ordered Ge0.5Si2.5N4 (F-43m, no. 216), neutral antisite Ge on the Si sublattice (Ge_Si) (6-fold site), supercell size: 28 atoms, reference: pure elements by PET-OMat-S (machine-learned potential) -> E_f 2.86 eV
Hf3Zr3N4O6 (Cm), C substituting for N (site 4 of 4), 1 in 8 by DFT-PBE -> substitution energy E_sub 4.23 eV
Si2GeN4 (P1, no. 1) by PBE+D3(BJ) (remark: doubtful: it includes the strain energy of another functional's geometry) -> E_form -0.83 eV per atom
NbWO4, (100) film, about 10 Å thick ({110} on the underlying tetragonal axes), with Se for the outermost O by DFT-PBEsol -> calculated band gap Eg 0.00 eV
Pd2MoTiSi4 (P4/mmm, no. 123), Cd on the Pd site (Cd_Pd) (next to 2 Pd, 8 Si and 4 Ti), 1 out of 8 by DFT-PBE -> density of states within about 0.4 eV of the Fermi energy 0.452 states/eV per atom
NiCoFe2 (I-4m2, no. 119), (100) slab, 5.2 Å thick layer by DFT-PBEsol -> average nearest-neighbor distance ⟨dNN⟩ 2.418 Å, film thickness (nucleus to nucleus) 3.561 Å, closest atom–atom distance 2.393 Å
NiPtTi2Si2 (Pmn21, no. 31), (100) slab, 7.4 Å thick layer by DFT-r2SCAN -> average nearest-neighbor distance ⟨dNN⟩ 2.390 Å, film thickness (nucleus to nucleus) 6.024 Å, closest atom–atom distance 2.239 Å
NiTaSi2 (Pmn21, no. 31), (100) slab, 8.2 Å thick layer by DFT-r2SCAN -> density of states within about 0.2 eV of the Fermi energy 0.392 states/eV per atom
PdPtW (Imm2, no. 44), neutral antisite W on the Pd sublattice (W_Pd), biaxial ε∥ = -1.2%, (001) plane in the ordered lattice's basis, cell size 27 atoms by DFT-PBEsol -> average outward movement of the atoms coordinating the defect site -0.009 Å, maximum host-atom displacement 0.030 Å
SnGe3 (P-4m2), neutral Ge interstitial, 32-atom cell, Ge-rich by rev-vdW-DF2 (remark: doubtful: it includes the strain energy of another functional's geometry) -> E_f 2.76 eV
LaRu3Si2 (P6/mmm), Ca substituting for La, 1 in 6 by RPBE (remark: doubtful: it includes the strain energy of another functional's geometry) -> substitution energy E_sub 0.48 eV
ordered InTe0.5Se0.25S0.25, two-dimensional (2D) nanosheet by DFT-HSE06 -> calculated band gap Eg 1.77 eV
In5As3Sb2 (Cm) by SevenNet-l3i5 (machine-learned potential) -> bulk modulus B 42 GPa
ordered Cd0.5Zn0.5O, slab cut parallel to the (11-20) plane, about 8 Å thick, orientation given in the ordered crystal's axes, with mercury in place of the outermost cadmium by DFT (LDA) -> ionization energy 6.38 eV
SnSi3 (Cmcm), neutral Si vacancy (next to 2 Si and 2 Sn), 32-atom cell, Si-rich by DFT-r2SCAN -> E_f 2.41 eV
fcc cobalt by DFT-PBE -> magnetic moment 1.64 Bohr magnetons per atom [experimental value: saturation moment per atom 1.7 μB (fcc, bulk phase value)]
stannite copper manganese tin sulfide by DFT-PBE -> density of states within about 0.4 eV of the Fermi energy 0.175 states/eV per atom, spin polarization around the Fermi energy 14.50 %, maximum atom-resolved spin moment 3.910 Bohr magnetons [experimental value: ordered moment 4.28 μB (single crystal, for Mn, 2 K, single-crystal neutron diffraction)]
NiPdGeSi (Pmn21, no. 31), (100) slab, 6.9 Å thick layer by DFT-r2SCAN -> density of states within about 0.2 eV of the Fermi energy 0.411 states/eV per atom
SnMn3 (P63/mmc, no. 194), (0001) slab, 6.4 Å thick layer by DFT-PBEsol -> magnetic moment 1.48 Bohr magnetons per atom
PtS2 (P-3m1), sheet, 2 layers by optB88-vdW -> ionization energy 6.01 eV
AgI (silver(I) iodide) (Fm-3m, no. 225), Ca on the Ag site (Ca_Ag), 1 out of 16 by PET-OMat-S (machine-learned potential) -> substitution energy E_sub -3.02 eV
InAlSb2 (P-4m2), under +1% of biaxial strain in the (001) plane by DFT-PBEsol -> a-axis length 4.526 Å, c lattice constant 6.264 Å
ordered In0.5Ga1.5O3 (Cm, no. 8), neutral O vacancy (V_O) (site 1 of 6), supercell size: 30 atoms, reference: pure elements by DFT-PBE -> E_f 4.02 eV
ordered Sn0.1Si0.4Ge0.5 (I-4, no. 82) by PET-MAD-S 1.6+D3(BJ) (machine-learned potential) -> G_VRH 42.65 GPa, Young's modulus (Voigt–Reuss–Hill average) 107.3 GPa, C11 122.1 GPa, C12 45.21 GPa, C13 53.52 GPa, C33 116.1 GPa
A15 AlMo3 by DFT-PBE -> a-axis length 4.970 Å [experimental value: a = 4.95 Å (A15)]
Rh3Si2, (0001) film, about 10 Å thick by DFT-PBE -> WF 4.56 eV
GeSi6 (Cm, no. 8), neutral Si vacancy (V_Si) (site 1 of 12), Si-rich limit, 42-atom supercell by DFT-PBEsol (remark: doubtful: it relaxed to a cell whose proportions differ from the given one's by over 8%) -> E_f 2.60 eV
ordered Mg0.25Zn0.75O (P3m1, no. 156) by DFT-PBEsol -> a-axis length 3.251 Å, c lattice constant 10.37 Å
Zn2MnMgCl8, two-dimensional (2D) nanosheet by DFT-PBEsol -> maximum atom-resolved spin moment 4.416 Bohr magnetons
WN (tungsten mononitride), slab cut parallel to the (10-10) plane, t ≈ 8 Å, outermost W atoms replaced with In by DFT-PBE -> average nearest-neighbor distance ⟨dNN⟩ 2.012 Å, thickness excluding van der Waals radii 7.698 Å, dNN between a substituted site and the rest of the film 2.365 Å
Cd4CsP3 (R-3m, no. 166) by DFT-PBEsol -> calculated band gap Eg 0.00 eV
WNbS2Se2 (P-6m2, no. 187), neutral W vacancy (V_W), 24 atoms per supercell by r²SCAN+rVV10 -> density of states within about 0.4 eV of the Fermi energy 0.647 states/eV per atom